Computed values

## Zr6AgGa (Pm-3)
hybrid DFT (HSE06) results
remark: doubtful: it includes the strain energy of another functional's geometry
ΔE_f: -0.2 eV atom⁻¹

## Ga4P2AsSb (No. 25)
DFT (PBEsol) results
ΔE_f: -0.3 eV atom⁻¹

## In4AlN2Sb3 (No. 160)
DFT-LDA results
remark: doubtful: it includes the strain energy of another functional's geometry
ΔE_f: 0.1 eV atom⁻¹

## Sr2PdAg (No. 123)
TM results
ΔE_f: -0.3 eV atom⁻¹

## CsRbTlInTe2 (No. 6)
PET-OMat-S (machine-learned potential) results
ΔE_f: -0.6 eV atom⁻¹

## MgZn2O3 (No. 44)
r2SCAN+D3(BJ)-ATM results
ΔE_f: -2.0 eV atom⁻¹

## SrMgO4 (No. 5)
vdW-DF2 results
ΔE_f: -2.1 eV atom⁻¹

## Ni3Sn (I4/mmm)
DFT (r2SCAN) results
ΔE_f: -0.1 eV atom⁻¹
expt.: Ni3Sn (P63/mmc): formation enthalpy = -93.8 kJ/mol